Simulation summary

With r2SCAN, we obtain for hexagonal Zr$_{5}$Pb$_{3}$Sn (space group No. 193) a net magnetization of 0.0 μB per atom.
Calculations on Ag2CuPS4 (space group Pmn21) with HSE06 yield a calculated band gap of 2.2 eV.
Calculations on hexagonal YNi$_{3}$Sn$_{2}$ (space group No. 189) with r2SCAN yield an atomic volume of 17 Å^3/atom.
With r2SCAN, we obtain for the (100) surface of HoAu3 (space group Pmmn) a γ$_{surf}$ of 1.1 J/m².
Calculations on tetragonal Sc$_{2}$Mg$_{2}$Ag (space group No. 139) with r2SCAN yield a bulk elastic modulus of 57 GPa.
Calculations on U3Fe2Ge7 (space group Cmmm) with r2SCAN yield an atomic volume of 19 Å^3/atom. Experimentally, it has a volume of 18.02 Å³/atom (293 K, diffraction).
Calculations on trigonal Sn$_{3}$TeSe$_{2}$ (space group No. 164) with vdW-DF3-opt2 (remark: without spin-orbit coupling) yield a calculated band gap of 0.0 eV.
Calculations on OsSbTe (space group P21/c) with HSE06 yield a calculated band gap of 1.7 eV.
With r2SCAN, we obtain for orthorhombic TiTa$_{3}$Nb$_{2}$ (space group No. 65) a bulk elastic modulus of 169 GPa.
With r2SCAN, we obtain for hexagonal AlZr$_{3}$N$_{2}$ (space group No. 194) (temperature: 1300, phases: crystal) a crystal volume V at T = 1300 K from ab initio MD of 15.45 Å^3/atom.
Calculations on orthorhombic Ag$_{2}$SnTeSe$_{2}$ (space group No. 36) with a search for surface states (r2SCAN+rVV10) (remark: a narrow gap among heavy atoms, without spin-orbit coupling) yield a calculated band gap narrowing due to unoccupied surface states of 0.00 eV, a calculated extent of occupied surface states into the band gap of 0.00 eV and a calculated energy range of the band gap covered by surface states of 0.00 eV.
With the study of adsorption in HSE06 (starting from r2SCAN's structures), we obtain for the (01-12) face of rhombohedral MgCN$_{2}$ (space group No. 166) a HSE06 ΔE$_{ads}$(O) of 3.47 eV and a HSE06 ΔE$_{ads}$(S) of 1.79 eV.
With HSEsol, we obtain for Ca5Pb2HgBr16 (space group Cm) (no spin) a calculated smallest direct gap of 3.23 eV and a ρ of 4.19 g cm⁻³.
With r2SCAN, we obtain for orthorhombic CsPO$_{3}$ (space group No. 62) a net magnetization of 0.0 μB per atom.
Calculations on rhombohedral Zr$_{12}$Nb$_{4}$C$_{15}$F (space group No. 160) (non-spin-polarized) with r2SCAN yield a formation energy of -1.0 eV atom⁻¹.
Calculations on triclinic Mn$_{13}$Fe$_{11}$O$_{32}$ (space group No. 2) with r2SCAN+U yield an atomic volume of 11 Å^3/atom.
With r2SCAN+rVV10, we obtain for the (001) face of tetragonal MgHg$_{3}$Te$_{4}$ (space group No. 121) a γ$_{surf}$ of 0.2 J/m².
With the study of doping limits (r2SCAN+rVV10, against HSE06's band edges), we obtain for rhombohedral TeS$_{2}$ (space group No. 166) an n-type doping limit below the conduction band minimum of 0.13 eV and a p-type Fermi-level pinning energy above the valence-band maximum of 0.78 eV.
With r2SCAN, we obtain for the (100) face of cubic SrTiO$_{3}$ (space group No. 221) a γ$_{surf}$ of 1.2 J/m².
Calculations on orthorhombic CaIrSn$_{2}$ (space group No. 63) with r2SCAN yield a bulk elastic modulus of 85 GPa.
Calculations on orthorhombic Sc$_{3}$ZrSi$_{8}$ (space group No. 25) with r2SCAN yield a formation energy of -0.6 eV atom⁻¹.
With HSE06, we obtain for tetragonal Sr$_{2}$AlCrAsO$_{3}$ (space group No. 129) a calculated band gap of 0.0 eV.
With r2SCAN, we obtain for tetragonal Tb$_{2}$SnTe (space group No. 141) a ρ of 7.79 g cm⁻³, a signed distance to the hull of all other phases (positive above) of -9 meV per atom and a total density of states (TDOS) at E$_{F}$ of 0.15 per eV per atom.
Calculations on rhombohedral BiZn$_{2}$FeTi$_{2}$(PO$_{4}$)$_{6}$ (space group No. 146) (gap: own, wavelength: 589, thickness: 500) with r2SCAN+U with independent particles and r2SCAN+U's gap yield an optical absorption coefficient α at 589 nm of 0.00 per μm, a theoretical maximum solar cell efficiency for a film 500 nm thick of 11.2 % and an ε$_{∞}$ (IPA) of 3.75.
Calculations on sarcopside-type Fe$_{3}$(PO$_{4}$)$_{2}$ with HSE06 yield an atomic volume of 12 Å^3/atom. In the lab, it shows a volume of 11.48 Å³/atom (10 K, diffraction).
Calculations on cubic LiNi$_{3}$O$_{4}$ (space group No. 221) with r2SCAN+U yield a modulus of elasticity in shear of 105 GPa and an E of 268 GPa.
With r2SCAN, we obtain for the (001) face of orthorhombic Ni$_{3}$O$_{2}$(BO$_{3}$) (space group No. 55) a γ$_{surf}$ of 1.4 J/m².
With RPBE, we obtain for the (130) face of orthorhombic Zr$_{3}$GaN (space group No. 63) a ΔE_H (RPBE) of -1.12 eV.
With r2SCAN, we obtain for triclinic Ca$_{7}$CoNb$_{8}$F$_{48}$ (space group No. 2) a bulk elastic modulus of 6 GPa.
With r2SCAN+rVV10, we obtain for Ga4GeAs2S (space group I-42m) a calculated band gap of 1.1 eV.
Calculations on triclinic Sr$_{16}$BeZn$_{7}$P$_{16}$ (space group No. 1) with r2SCAN yield a net magnetization of 0.0 μB per atom.
With r2SCAN, we obtain for the (010) face of orthorhombic ZrTi$_{2}$S (space group No. 63) a work function φ of 3.9 eV.